Nb2WZrSe8 [Imm2]
functional: PBE+D3(BJ)
mass density: 7.019 g/cm³
⟨dNN⟩: 2.587 angstrom
length of lattice vector a: 3.424 angstrom
unit-cell edge length b: 25.24 angstrom
c-axis lattice parameter: 5.983 angstrom
average nearest-neighbor distance at the 6-coordinate Zr site: 2.665 angstrom

In3Tl2AlSb6 [C222, orthorhombic]
functional: r²SCAN
mass density: 5.995 g/cm³
⟨dNN⟩: 2.785 angstrom
length of lattice vector a: 6.534 angstrom
unit-cell edge length b: 19.62 angstrom
c-axis lattice parameter: 6.530 angstrom
average nearest-neighbor distance at the 4-coordinate Tl site: 2.886 angstrom

Y2MnNiO6 [P-6m2, hexagonal]
functional: GGA-PBEsol
mass density: 5.363 g/cm³
⟨dNN⟩: 1.947 angstrom
length of lattice vector a: 3.515 angstrom
c-axis lattice parameter: 11.21 angstrom
average nearest-neighbor distance at the 5-coordinate Ni site: 1.946 angstrom

B12PbSn [P4/mmm]
functional: GGA-PBE
mass density: 5.070 g/cm³
⟨dNN⟩: 1.905 angstrom
length of lattice vector a: 4.210 angstrom
c-axis lattice parameter: 8.420 angstrom
average nearest-neighbor distance at the 24-coordinate Sn site: 3.093 angstrom

In2CO [P-6m2]
functional: GGA-PBE
mass density: 6.706 g/cm³
⟨dNN⟩: 2.261 angstrom
length of lattice vector a: 3.917 angstrom
c-axis lattice parameter: 4.802 angstrom
average nearest-neighbor distance at the 5-coordinate In site: 2.317 angstrom

Au4N3Cl3 [C2]
functional: GGA-PBE
mass density: 7.934 g/cm³
⟨dNN⟩: 2.138 angstrom
length of lattice vector a: 11.56 angstrom
unit-cell edge length b: 5.139 angstrom
c-axis lattice parameter: 8.149 angstrom
∠(a, c) of the conventional cell: 126.0 deg

HfTiO4 [P4/mmm, tetragonal]
functional: GGA-PBEsol
mass density: 8.144 g/cm³
⟨dNN⟩: 2.112 angstrom
length of lattice vector a: 3.472 angstrom
c-axis lattice parameter: 4.911 angstrom
average nearest-neighbor distance at the 8-coordinate Ti site: 2.105 angstrom
expt.: HfTiO4 (Pbcn): density = 7.21 g/cm³

CdAl2SiO6 [P-6m2]
functional: GGA-PBEsol
mass density: 4.290 g/cm³
⟨dNN⟩: 1.849 angstrom
length of lattice vector a: 3.241 angstrom
c-axis lattice parameter: 12.36 angstrom
average nearest-neighbor distance at the 6-coordinate Al site: 2.086 angstrom

Mo6GaP [Pm-3, cubic]
functional: GGA-PBE
mass density: 9.485 g/cm³
⟨dNN⟩: 2.507 angstrom
length of lattice vector a: 4.911 angstrom
average nearest-neighbor distance at the 12-coordinate P site: 2.739 angstrom

GaAlO3 [I4/mcm, tetragonal]
functional: GGA-PBE
mass density: 4.926 g/cm³
⟨dNN⟩: 1.902 angstrom
length of lattice vector a: 5.356 angstrom
c-axis lattice parameter: 6.800 angstrom
average nearest-neighbor distance at the 8-coordinate Ga site: 2.386 angstrom

Cd2SSe [P-4m2, tetragonal], P-4m2 order with 33% unlike pairs
functional: r²SCAN
mass density: 5.139 g/cm³
⟨dNN⟩: 2.592 angstrom

TiTa5C6 [P-3m1, trigonal]
functional: GGA-PBEsol
mass density: 13.12 g/cm³
⟨dNN⟩: 2.207 angstrom
length of lattice vector a: 3.129 angstrom
c-axis lattice parameter: 15.29 angstrom
average nearest-neighbor distance at the 6-coordinate Ti site: 2.187 angstrom

In3Ga2AlN6 [Cm, monoclinic]
functional: GGA-PBE
mass density: 6.059 g/cm³
⟨dNN⟩: 2.001 angstrom
length of lattice vector a: 12.44 angstrom
unit-cell edge length b: 3.369 angstrom
c-axis lattice parameter: 8.061 angstrom
∠(a, c) of the conventional cell: 105.1 deg

rutile-type ZrO2
functional: GGA-PBE
mass density: 5.259 g/cm³
⟨dNN⟩: 2.110 angstrom
length of lattice vector a: 4.889 angstrom
c-axis lattice parameter: 3.256 angstrom
average nearest-neighbor distance at the 6-coordinate Zr site: 2.111 angstrom
expt.: ZrO2 (phase not stated): density = 5.8 g/cm³ (ceramic, 298 K)

A15 V3Ga, +2.25% uniaxial strain along [001]
functional: GGA-PBE
mass density: 6.697 g/cm³
⟨dNN⟩: 2.431 angstrom
shortest center-to-vertex distance in the V coordination polyhedron: 2.303 angstrom
first-shell V bond distance (max.): 2.996 angstrom
average transverse strain: -0.808 %
expt.: unstrained V3Ga (Pm-3n): density = 6.64 g/cm³ (x-ray lattice parameters)

Mg3Sn [Pm-3m, cubic]
functional: GGA-PBE
mass density: 3.520 g/cm³
⟨dNN⟩: 3.174 angstrom
length of lattice vector a: 4.488 angstrom
average nearest-neighbor distance at the 12-coordinate Mg site: 3.174 angstrom
expt.: Mg3Sn (Pm-3m): a = 4.53 Å (nanostructure, aberration-corrected STEM)

AuAgPb2 [Fm-3m, cubic]
functional: GGA-PBE
mass density: 12.18 g/cm³
⟨dNN⟩: 3.170 angstrom
length of lattice vector a: 7.320 angstrom
average nearest-neighbor distance at the 8-coordinate Pb site: 3.170 angstrom

VZr [Pm-3m, cubic]
functional: GGA-PBEsol
remark: not the ground state
mass density: 6.646 g/cm³
⟨dNN⟩: 2.847 angstrom
length of lattice vector a: 3.287 angstrom
average nearest-neighbor distance at the 8-coordinate Zr site: 2.847 angstrom

VPtNi2Si4 [Pm, monoclinic]
functional: GGA-PBEsol
mass density: 7.281 g/cm³
⟨dNN⟩: 2.311 angstrom
length of lattice vector a: 5.082 angstrom
unit-cell edge length b: 3.523 angstrom
c-axis lattice parameter: 6.195 angstrom
∠(a, c) of the conventional cell: 101.9 deg

W6C5 [C2/m, monoclinic]
functional: LDA
mass density: 16.43 g/cm³
⟨dNN⟩: 2.133 angstrom
length of lattice vector a: 5.247 angstrom
unit-cell edge length b: 9.089 angstrom
c-axis lattice parameter: 5.226 angstrom
∠(a, c) of the conventional cell: 109.4 deg

KTlO2 [R-3m, rhombohedral]
functional: GGA-PBE
mass density: 6.954 g/cm³
⟨dNN⟩: 2.460 angstrom
length of lattice vector a: 3.506 angstrom
c-axis lattice parameter: 18.54 angstrom
average nearest-neighbor distance at the 6-coordinate K site: 2.759 angstrom
expt.: a = 3.427 Å (CsCl2I type)

VMo3N4 [P2/m]
functional: r²SCAN
mass density: 8.467 g/cm³
⟨dNN⟩: 2.122 angstrom
length of lattice vector a: 4.905 angstrom
unit-cell edge length b: 2.830 angstrom
c-axis lattice parameter: 5.578 angstrom
∠(a, c) of the conventional cell: 90.02 deg

CsCl-type ZrRu
functional: LDA
mass density: 9.714 g/cm³
⟨dNN⟩: 2.774 angstrom
length of lattice vector a: 3.203 angstrom
average nearest-neighbor distance at the 8-coordinate Zr site: 2.774 angstrom
expt.: a = 3.25 Å (diffraction)

sphalerite ZnTe, -3% biaxial strain in the (110) plane
functional: GGA-PBE
mass density: 5.643 g/cm³
⟨dNN⟩: 2.629 angstrom
shortest center-to-vertex distance in the Te coordination polyhedron: 2.629 angstrom
first-shell Te bond distance (max.): 2.660 angstrom
lattice strain perpendicular to the (110) planes: 2.286 %
expt.: unstrained ZnTe (F-43m): density = 5.65 g/cm³